LiGaO<sub>2</sub> in P4/mmm, tetragonal, +0.8% uniaxial deformation along [001] by DFT-LDA (remark: without LO-TO splitting) => maximum zone-center phonon frequency (no LO-TO splitting) 666 cm^-1
6R-PbI<sub>2</sub> by GW (G0W0 from PBEsol) => theoretical band gap 3.09 eV; vs observed: PbI2 (hexagonal, P-3m1): band gap 2.3 eV (300 K, direct)
B3PAs2 in Imm2 by GGA-PBEsol (remark: without LO-TO splitting) => maximum zone-center phonon frequency (no LO-TO splitting) 776 cm^-1
MnS in R-3m, rhombohedral, under biaxial strain of -1.5% in the (0001) plane by GGA-PBE => magnetic moment 0.00 Bohr magnetons per atom
RbAgBrI in R3m, rhombohedral by PBE0@PBE => theoretical minimum vertical band gap 4.060 eV
GeSi8C in Imm2, +1.12% shear strain between [010] and [100] by DFT-LDA => strain energy per atom 0.349 meV atom⁻¹, shear stress τ 0.576 GPa
SnGeSeTe in Pm, -0.8% uniaxial strain along [010] by rev-vdW-DF2 => lattice constant a 4.637 Å, lattice parameter b 4.136 Å, length of lattice vector c 11.61 Å, theoretical density 5.935 g/cm3, average nearest-neighbor distance ⟨d<sub>NN</sub>⟩ 2.729 Å, minimum distance from Te to its nearest neighbors 2.757 Å
GeSiC2 in R3m by GGA-PBE => lattice constant a 3.172 Å, length of lattice vector c 16.26 Å, theoretical density 4.385 g/cm3, average nearest-neighbor distance ⟨d<sub>NN</sub>⟩ 1.777 Å
ordered CoGe<sub>0.5</sub>Si<sub>0.5</sub> in P2<sub>1</sub>, monoclinic, under biaxial strain of -2.4% in the (100) plane by PET-OMAD-S (machine-learned potential) => volume per atom 10.9 Å³/atom
ZrTi<sub>2</sub>Si<sub>2</sub>Ge in Cmmm, orthorhombic, +1.5% uniaxial deformation along [100] by rSCAN => density of states N(E) averaged over approximately E<sub>F</sub> ± 0.2 eV 0.493 states/eV per atom, strain energy per atom 1.782 meV atom⁻¹, uniaxial stress (tension positive) 2.280 GPa
MoWS<sub>2</sub>Se<sub>2</sub> in P3m1, trigonal by r2SCAN+D3(BJ) => lattice constant a 3.232 Å, length of lattice vector c 25.43 Å, theoretical density 7.247 g/cm3, average nearest-neighbor distance ⟨d<sub>NN</sub>⟩ 2.456 Å
InBN<sub>2</sub> in R3m, rhombohedral by mBJ => electron effective mass 0.26 m_e
NaLiAl<sub>2</sub>O<sub>4</sub> in C2/m, monoclinic, under +1.2% shear between [001] and [010] by GGA-PBEsol => softest optical mode frequency at q = 0 (negative if unstable) 177.5 cm^-1
ordered Sn<sub>0.1</sub>Si<sub>0.4</sub>Ge<sub>0.5</sub> in I-4m2, tetragonal by PET-OMAD-S (machine-learned potential) => single-crystal elastic constant C44 43.93 GPa, Voigt-Reuss-Hill Poisson ratio ν<sub>VRH</sub> 0.272, empirical Vickers hardness estimate 5.604 GPa, isotropic aggregate V<sub>P</sub> 5.203 km/s, polycrystalline transverse sound velocity 2.911 km/s, Debye temperature Θ<sub>D</sub> from the average sound velocity 341.6 K
ordered Ga<sub>0.2</sub>Al<sub>0.8</sub>Sb in R3m, rhombohedral, +1.5% equibiaxial strain in (0001), other strain components zero by DFT-LDA => directionally averaged hole effective mass (harmonic mean) 0.134 m_e, strain energy per atom 5.399 meV atom⁻¹, average in-plane normal stress (+ tensile, − compressive) 1.967 GPa
Hf2NbTi3C6 in C2/m by GGA-PBE => density of states N(E) averaged over approximately E<sub>F</sub> ± 0.4 eV 0.212 states/eV per atom
Pt2GeSi in P21/m by MS2 (remark: doubtful: it includes the strain energy of another functional's geometry) => E<sub>form</sub> -0.53 eV atom⁻¹
Cs<sub>2</sub>In<sub>2</sub>Br<sub>3</sub>Cl<sub>3</sub> in Fmm2, orthorhombic by PBEsol+D3(BJ) => theoretical band gap 0.78 eV
Ti<sub>2</sub>AgCu<sub>3</sub>Al<sub>2</sub> in Pm, monoclinic by GGA-PBE => magnetic moment 0.03 Bohr magnetons per atom
ordered Ga<sub>0.5</sub>Al<sub>0.5</sub>P in P3m1, trigonal, P3m1 ordering, 25% unlike pairs by RPBE => energy per atom referenced to the P3m1-ordered phase with 38% unlike pairs -0.343 meV atom⁻¹
Si<sub>2</sub>N<sub>2</sub>O in Cmc2<sub>1</sub>, orthorhombic, +2% uniaxial deformation along [100] by PET-OMat-S (machine-learned potential) => volume per atom 12.3 Å³/atom; vs observed: unstrained Si2N2O (Cmc21): volume 11.81 Å³/atom (diffraction)
In<sub>3</sub>P<sub>2</sub>As in Cm, monoclinic by MACE-MPA-0 (machine-learned potential) (remark: without LO-TO splitting) => maximum zone-center phonon frequency (no LO-TO splitting) 317 cm^-1
CoTiO3 in R-3 by r2SCAN meta-GGA => maximum site-projected spin moment 2.660 μB; vs observed: ordered moment 3.08 μB (for Co, at 1.5 K, by neutron diffraction, on a powder)
Hf<sub>2</sub>ZrSiSe<sub>8</sub> in Amm2, orthorhombic, P = 1.5 GPa by rSCAN (remark: doubtful: so small a gap may close between the k-points) => theoretical band gap 0.08 eV
Ga<sub>6</sub>P<sub>3</sub>As<sub>2</sub>Sb in Cm, monoclinic, +2% equibiaxial strain in (010), other strain components zero by MACE-MPA-0+D3(BJ) (machine-learned potential) => strain energy per atom 9.347 meV atom⁻¹, average in-plane normal stress (+ tensile, − compressive) 3.195 GPa
TiN in Fm-3m, cubic, in the ZrN lattice by GGA-PBEsol => density of states N(E) averaged over approximately E<sub>F</sub> ± 0.2 eV 0.578 states/eV per atom, average band velocity magnitude at E<sub>F</sub> 5.535 10⁵ m/s, isotropic shear modulus μ (Hill approximation) 86.62 GPa, modulus of elasticity (Hill average) 195.6 GPa, single-crystal elastic constant C12 55.48 GPa, single-crystal elastic constant C44 127.8 GPa; vs observed: unstrained TiN (NaCl type, Fm-3m): Young's modulus 390 GPa; unstrained TiN (cubic, Fm-3m): shear modulus 192 GPa
SrIn<sub>2</sub>Ag in P4/mmm, tetragonal by PET-OMat-S (machine-learned potential) => isotropic shear modulus μ (Hill approximation) 16.78 GPa, modulus of elasticity (Hill average) 43.93 GPa, single-crystal elastic constant C11 52.99 GPa, single-crystal elastic constant C12 31.81 GPa, single-crystal elastic constant C13 28.47 GPa, single-crystal elastic constant C33 61.67 GPa
CdMnAsCl in R3m, +2% biaxial strain in the (10-10) plane by PET-OMat-S (machine-learned potential) (remark: not the ground state) => volume per atom 28.1 Å³/atom
HfSn3S8, sheet by r2SCAN meta-GGA => valence band maximum below the vacuum level 6.96 eV
Pb<sub>4</sub>SSe<sub>2</sub>Te in Pm, monoclinic by LDA (VWN) => theoretical minimum vertical band gap 0.244 eV
Pb2TiSnO6 in Fm-3m, -1% uniaxial strain along [110] by GGA-PBE => strain energy per atom 0.573 meV atom⁻¹, uniaxial stress (tension positive) -1.494 GPa
In<sub>3</sub>GaSe<sub>2</sub>S<sub>2</sub> in R3m, rhombohedral, under biaxial strain of +3% in the (0001) plane by BLYP+D3 => strain energy per atom 11.27 meV atom⁻¹, average in-plane normal stress (+ tensile, − compressive) 2.050 GPa